Formula, Symmetry, Theory, Remark, Result, measured
ZrSi5Ge6, C2, r2SCAN, without LO-TO splitting, highest zone-center phonon 394 cm-1, -
ZnSe, "P4/nmm, tetragonal", PBE+D3(BJ), -, volume 21 Å³/atom, ZnSe (F-43m): volume = 22.76 Å³/atom (diffraction)